RhCo3 (space group No. 187); MVS; magnetization M 1.55 Bohr magnetons per atom
Li2O (space group Fm-3m); optB88-vdW; bulk modulus 83 GPa [expt.: bulk modulus = 82 GPa (300 K, from elastic constants by inelastic neutron scattering)]
B5P2AsSb2 (space group No. 160), ordered R3m structure with 0% unlike-atom pairs; HSE06; average volume per atom 14.4 Å³ per atom
Ti2Cu4Ni2B (space group No. 139), constrained to the Ti2Rh4Ni2B lattice; HSE06; electronic DOS in a window of about ±0.2 eV centered on the Fermi energy 0.446 states/eV per atom; spin polarization near EF 35.80 %; maximum spin magnetic moment on a single atom 1.285 Bohr magnetons
Ag3NO3Se (space group R3c), +1.5% uniaxial strain along [1-100]; vdW-DF3-opt1; me* 0.50 m_0
C18H10Cl2As2 (space group No. 14); rVV10; formation energy from the elements -0.01 eV/atom
AlIn2N2P (space group No. 156), [11-20]–[1-100] shear strain: +1.12%; PBEsol; calculated band gap Eg 0.00 eV
Zr6InBi (space group Pm-3); PBEsol; bulk modulus 106 GPa
CaMgAuSi2 (space group No. 119); PBEsol; average volume per atom 19.0 Å³ per atom
Sr2MgSO6 (space group No. 225); PBEsol; a-axis lattice constant 7.512 Å; ρ_calc 5.134 g/cm3; average nearest-neighbor distance 1.922 Å
Bi6S2Te7 (space group C2/m); r2SCAN+D3(BJ); average volume per atom 33.2 Å³ per atom
FrCs2Ag3Sb2 (space group No. 166); PBEsol; average volume per atom 35.9 Å³ per atom
Pu (space group No. 225); vdW-DF-cx (remark: not the ground state); magnetization M 4.28 Bohr magnetons per atom
Ti5MoFe6 (space group No. 71), uniaxial strain ε = +2.4% along [100]; PBEsol; average volume per atom 12.6 Å³ per atom
SrGaSiH (space group P3m1), +1.2% biaxial strain in the (10-10) plane; PBEsol (remark: without LO-TO splitting); highest-frequency Γ mode without LO–TO splitting 1101 cm-1
CrN (space group I4/mmm), +2% biaxial strain in the (110) plane, other dimensions held; PBEsol+DMFT; maximum dynamically screened moment of a d shell in the paramagnetic state 2.813 Bohr magnetons; highest instantaneous on-site magnetic moment of the d electrons 3.028 Bohr magnetons
C18H10Cl2 (space group No. 2), at p = 2 GPa; HSE06+D3; calculated minimum direct band gap 1.666 eV
PbS (space group No. 139); AM05; average volume per atom 25.8 Å³ per atom [expt.: PbS (Fm-3m): volume = 25.86 Å³/atom (120 K, diffraction)]
HfZr2GeS8 (space group C222); WC (remark: doubtful: the gap is so narrow that the bands may be inverted); me* 0.38 m_0
Cd2MgWO6 (space group No. 14); AK13; me* 1.11 m_0
PtNO2F6 (space group No. 65), at p = 2 GPa; rev-vdW-DF2; electronic DOS in a window of about ±0.2 eV centered on the Fermi energy 0.677 states/eV per atom; spin polarization near EF -66.65 %; maximum spin magnetic moment on a single atom 0.445 Bohr magnetons
Ag2ZnSi2 (space group C2/m); vdW-DF2 (remark: doubtful: this method may have relaxed the cell to another structure than the given one); average volume per atom 21.4 Å³ per atom
PbCdSe2 (space group No. 122); PBEsol (remark: without LO-TO splitting); highest-frequency Γ mode without LO–TO splitting 171 cm-1
Cs2Rb2KCuSb2 (space group No. 166); MACE-MPA-0 (machine-learned potential); lowest optical-branch frequency at the BZ center (negative for an imaginary mode) 26.48 cm-1